Calculated properties

| formula | space group | system | method | remark | result | experiment |
|---|---|---|---|---|---|---|
| GaScMgO4 | R3m, No. 160 | +1% axial strain in the [0001] direction | GGA-PBEsol | - | average volume per atom 11.3 Å³/atom | - |
| palladium monosilicide | F-43m, No. 216 | under 12 GPa | RPBE | - | theoretical VBM–CBM gap 0.00 eV | PdSi (B31, Pnma) at ambient pressure: band gap = 0 eV (a metal, no gap) |
| SnMgS3 | P1, No. 1 | - | AM05 | - | theoretical smallest valence-to-conduction band gap at the same k-point 0.735 eV | - |
| Hf2PbBaO6 | P4/mmm, No. 123 | -1.6% equibiaxial strain in (001) | SevenNet-0 (machine-learned potential) | - | ΔE vs. the undeformed cell 8.466 meV/atom; average in-plane stress (tensile positive) -5.991 GPa | - |
| ordered InP0.5As0.5 | Pmn21, No. 31 | - | r²SCAN | - | polycrystalline transverse sound velocity 2.478 km s⁻¹; Debye temperature ΘD from the average sound velocity 274.0 K | - |
| CuNaH2S2 | Pccm, No. 49 | +1% equibiaxial strain in (010) | r²SCAN | - | me* 0.41 m_e | - |
| Hf3GeO8 | Pmmm, No. 47 | - | r2SCAN+rVV10 | - | hole conductivity effective mass (directional harmonic mean) 1.982 m_e | - |
| InMn3Ti3Sb | Amm2, No. 38 | biaxially strained by +2.4% in the (001) plane, cell otherwise fixed | GGA-PBEsol | doubtful | nearest-neighbor distance averaged over all atoms 2.540 Å; d_min(Ti–first shell) 2.414 Å; first-shell Ti bond distance (max.) 3.182 Å | - |
| dolomite-type BaB2TiO6 | - | +3% axial strain in the [0001] direction | GGA-PBEsol | - | ΔE vs. the undeformed cell 1.502 meV/atom; uniaxial stress (+ tensile, − compressive) 1.612 GPa | - |
| MoTaSe4 | P2/m, No. 10 | under 1.5 GPa | rev-vdW-DF2 | - | theoretical VBM–CBM gap 0.00 eV | - |
| HgB2CGe | Pmn21 | - | GGA-PBEsol | - | mass density 7.037 g/cc; nearest-neighbor distance averaged over all atoms 1.944 Å; cell length a 2.833 Å; b lattice parameter 11.51 Å; c-axis lattice parameter 4.442 Å; mean bond length between the Hg site and its 9 nearest neighbours 2.864 Å | - |
| WHfO4 | P4/mmm, No. 123 | - | GGA-PBE | - | N(E) within ~0.2 eV of EF 0.702 states/eV per atom | - |
| K2SnWO6 | P4/mmm | - | PET-OMat-S (machine-learned potential) | - | shear modulus (VRH average) 92.01 GPa; E_VRH 225.2 GPa; elastic modulus C11 338.7 GPa; elastic modulus C12 71.35 GPa; elastic modulus C13 58.71 GPa; elastic modulus C33 203.8 GPa | - |
| Fe3SO6 | R3, No. 146 | - | GGA-PBEsol | - | formation enthalpy -1.02 eV/atom | - |
| ordered Sc0.5Ga0.5N | P3m1, No. 156 | biaxially strained by +3% in the (11-20) plane, cell otherwise fixed | GGA-PBE | doubtful | hole conductivity effective mass (directional harmonic mean) 0.967 m_e | - |
| alpha-diplatinum silicide | - | -0.5% equibiaxial strain in (001) | GGA-PBEsol | - | N(E) within ~0.2 eV of EF 0.242 states/eV per atom; avg. Fermi velocity vF 10.88 10⁵ m/s; ΔE vs. the undeformed cell 0.753 meV/atom; average in-plane stress (tensile positive) -1.689 GPa | - |
| Cr2NiS2O10 | P-1, No. 2 | - | PBE+U | - | formation enthalpy -1.54 eV/atom | - |
| H2CdO2 | - | 2D sheet, in-plane εxx = εyy = +2% | PET-OMat-S (machine-learned potential) | - | ΔE vs. the undeformed cell 3.302 meV/atom; average in-plane stress (tensile positive) 1.183 N/m | - |
| ZnO | F-43m | - | SevenNet-l3i5 (machine-learned potential) | - | average volume per atom 12.4 Å³/atom | ZnO (P63mc): volume = 11.80 Å³/atom (diffraction) |
| InB7N8 | Cmm2, No. 35 | under 8 GPa | r2SCAN+rVV10 | doubtful | hole conductivity effective mass (directional harmonic mean) 0.699 m_e | - |
| NiCoFe2 | Cm, No. 8 | under 10 GPa | LDA | - | theoretical VBM–CBM gap 0.00 eV | - |
| BiSnBaKO6 | F-43m, No. 216 | under 12 GPa | HSE | - | theoretical VBM–CBM gap 0.23 eV | - |
| HfSSe | - | sheet, +0.8% biaxial strain in its plane | HSE06@PBE | - | theoretical VBM–CBM gap 1.70 eV | - |
| PdCoF4 | Cmmm, No. 65 | +1% equibiaxial strain in (001) | CHGNet 0.3.0 (machine-learned potential) | - | average volume per atom 13.4 Å³/atom | - |